1. GaAl6P4As3 in R3m, rhombohedral, +1.6% biaxial strain parallel to (0001): PBEsol mean atomic volume 22.0 A^3/atom
2. PdCo3Fe in P-1, triclinic, +1.5% uniaxial deformation along [010]: EAM (force field) mean atomic volume 12.1 A^3/atom
3. Ni7PdPtCo3 in Pmmm, orthorhombic: PBEsol mean atomic volume 11.2 A^3/atom
4. SnAu2Sb2 in R-3m, rhombohedral, +1.5% biaxial strain parallel to (0001): HSE06 mean atomic volume 24.1 A^3/atom
5. Y2SiWO8 in I-4, tetragonal: PBEsol mean atomic volume 11.5 A^3/atom
6. Cu7Pd3 in C2/m, monoclinic: PBEsol mean atomic volume 12.4 A^3/atom
7. GeGaSbSe in P3m1, trigonal: r2SCAN+D3(BJ) mean atomic volume 27.3 A^3/atom
8. La6CoSn2 in P-62m, -1.5% biaxial strain in the (0001) plane: PET-OMat-S (machine-learned potential) mean atomic volume 30.5 A^3/atom
9. germanium-III, -1.5% biaxial strain parallel to (100): PET-OMat-S (machine-learned potential) mean atomic volume 21.1 A^3/atom; vs observed: unstrained Ge (P43212): volume = 20.45 Å³/atom (diffraction)
10. CoMnV6 in Cmmm, orthorhombic, under 10 GPa: PBEsol mean atomic volume 11.5 A^3/atom
11. SnSrTeO6 in P312, trigonal: PBE0 mean atomic volume 14.6 A^3/atom
12. MoGd2O6 in I-42m, tetragonal, under 12 GPa: PET-OMat-S (machine-learned potential) mean atomic volume 13.8 A^3/atom
13. Al2TeO6 in P-31m, -1.5% biaxial strain in the (11-20) plane: PBEsol mean atomic volume 9.2 A^3/atom
14. Ta2TiCr2C5 in R3m, rhombohedral: SevenNet-l3i5 (machine-learned potential) mean atomic volume 9.9 A^3/atom
15. HP-clinoenstatite magnesium metasilicate: CHGNet 0.3.0 (machine-learned potential) mean atomic volume 10.4 A^3/atom; vs observed: MgSiO3 (Pbca): volume = 10.39 Å³/atom (diffraction)
16. hexagonal InNi3, under 4 GPa: SevenNet-0 (machine-learned potential) mean atomic volume 12.7 A^3/atom
17. ordered Ni3Si0.5Ge0.5 in P4/mmm, tetragonal, -1% uniaxial deformation along [100]: PBEsol mean atomic volume 10.6 A^3/atom
18. Tl4Pt3IrSr2 in P-4m2, tetragonal: r2SCAN+SOC mean atomic volume 23.8 A^3/atom
19. SrGeH6 in Fm-3m, cubic: PBEsol mean atomic volume 16.3 A^3/atom
20. NaBiHf2O6 in C2/m: HSE06 mean atomic volume 16.7 A^3/atom
21. chalcopyrite copper aluminum ditelluride, -1.5% uniaxial deformation along [001]: HSE06 mean atomic volume 27.6 A^3/atom
22. YGa in Cmcm, +2% uniaxial strain along [100]: r2SCAN mean atomic volume 24.1 A^3/atom; vs observed: unstrained YGa (Cmcm): volume = 23.79 Å³/atom (diffraction)
23. Pd5CrP in P4/mmm, tetragonal: PBEsol mean atomic volume 14.5 A^3/atom
24. CuCo2Hf4 in R-3m, rhombohedral, -1.2% uniaxial deformation along [0001]: PET-MAD-S 1.6 (machine-learned potential) mean atomic volume 17.3 A^3/atom
25. Sn2Ba4As5 in P2/m, monoclinic: PBEsol mean atomic volume 30.0 A^3/atom
26. Cu7Rh3 in Cm, monoclinic: PET-OMat-S (machine-learned potential) mean atomic volume 12.6 A^3/atom
27. PbCo2Mg in P4/mmm, tetragonal: PBEsol mean atomic volume 14.5 A^3/atom
28. Fe3Mn13 in Amm2, orthorhombic, -1.2% biaxial strain parallel to (100): SevenNet-0 (machine-learned potential) mean atomic volume 10.7 A^3/atom
29. Hg5CdSSe5 in P3m1, trigonal: r2SCAN mean atomic volume 29.0 A^3/atom
30. CO2 in P42/mnm: HSE06+D3 (remark: doubtful: two programs disagree under rVV10) mean atomic volume 15.1 A^3/atom; vs observed: CO2 (Pa-3): volume = 14.82 Å³/atom (150 K, diffraction)
31. H4CrNBr3 in P6_3, hexagonal: r2SCAN mean atomic volume 17.1 A^3/atom
32. CmO2 in Fm-3m: r2SCAN mean atomic volume 13.2 A^3/atom